DFT results

1. LuMg3 (space group Pm-3m): DFT (PBEsol) formation energy from the elements 0.0 eV/atom
2. GeO8Si3 (space group C2), at 8 GPa: rigid-ion Morse (force field) mean atomic volume 11 Å3/atom
3. B8BaMg (space group Pmn2_1): DFT (r2SCAN) (remark: doubtful) density of electronic states g(E) within roughly 0.4 eV on either side of the Fermi level 0.045 states/eV per atom
4. BiSbTe (space group P3m1), +1.5% uniaxial strain along [1-100]: DFT (PBEsol) mean transverse normal strain -0.579 %
5. O3ScY (space group R-3): hybrid DFT (HSE06) calculated band-gap energy 6.3 eV [lab value: O3ScY (amorphous): band gap = 6.0 eV (film)]
6. delafossite CuInO2: DFT (LDA) (remark: without LO-TO splitting) highest-frequency Γ mode without LO–TO splitting 683 cm^-1 [lab value: highest zone-centre phonon = 678 cm⁻¹ (3-layer polytype, powder, Raman)]
7. Cu2NiSn (space group Cmcm), -0.5% biaxial strain in the (001) plane: DFT (PBE) mean atomic volume 14 Å3/atom [lab value: unstrained Cu2NiSn (Fm-3m): volume = 13.26 Å³/atom (diffraction)]
8. MoN2Ti (space group P-6), +1.6% biaxial strain in the (0001) plane: DFT (r2SCAN) strain perpendicular to the (0001) plane -0.764 %
9. C14 Laves phase Mn2Th (space group P6_3/mmc), +1.5% shear strain between [0001] and [1-100]: DFT (PBEsol) net spin moment 0.9 μB per atom
10. cubic NiO6Sr2W: DFT (PBEsol) (remark: doubtful) harmonic mean of the directional hole effective masses 0.696 m₀
11. AlS3Y (space group R-3c): SevenNet-l3i5 (machine-learned potential) formation energy from the elements -1.4 eV/atom
12. Be2Zn3S3Se2 (space group R3m), -1.5% biaxial strain in the (0001) plane: DFT (PBEsol) E(ε) − E(0) 4.492 meV/atom, mean in-plane stress (negative in compression) -2.522 GPa
13. Mo3SiC4 (space group P-43m): DFT (PBE) formation energy from the elements 0.4 eV/atom
14. Al3NNi (space group Pm-3m): RPBE (remark: without LO-TO splitting) highest-frequency Γ mode without LO–TO splitting 595 cm^-1
15. rhombohedral GeSe (space group R3m): DFT (LDA) stiffness matrix element C44 49.38 GPa, isotropic Poisson ratio (VRH) 0.216, longitudinal wave velocity of the polycrystalline aggregate 4.218 km s⁻¹, transverse elastic wave velocity in the polycrystal 2.538 km s⁻¹, Debye temperature Θ_D from the average sound velocity 301.1 K
16. NaLi2F3 (space group P2/m), +0.5% biaxial strain in the (010) plane: HSE06@PBE calculated min. direct gap 9.783 eV
17. Nb3SbSnZr3 (space group R3): DFT (LDA) (remark: doubtful: it includes the strain energy of another functional's geometry) formation energy from the elements -0.3 eV/atom
18. Se3TeW2 (space group P3m1): DFT (LDA) (remark: doubtful: it includes the strain energy of another functional's geometry) formation energy from the elements -0.5 eV/atom
19. O6Sb2Sn (space group R3): DFT (LDA) mean atomic volume 15 Å3/atom
20. HfSnTe6Zr (space group P3m1): rev-vdW-DF2 (remark: doubtful: it includes the strain energy of another functional's geometry) formation energy from the elements -0.6 eV/atom
21. Na3AlF6 (space group Fm-3m): SCAN effective mass of electrons 0.58 m₀
22. Cd3PbSe2Te2 (space group R3m): PET-MAD-S 1.6 (machine-learned potential) formation energy from the elements -0.5 eV/atom
23. marcasite FeS2, -2% biaxial strain in the (001) plane: DFT (r2SCAN) (remark: without LO-TO splitting) highest-frequency Γ mode without LO–TO splitting 485 cm^-1 [lab value: unstrained FeS2 (Pnnm): highest zone-centre phonon = 455 cm⁻¹ (Raman scattering)]
24. Al6As7Ga (space group R3m): PET-MAD-S 1.6 (machine-learned potential) mean atomic volume 23 Å3/atom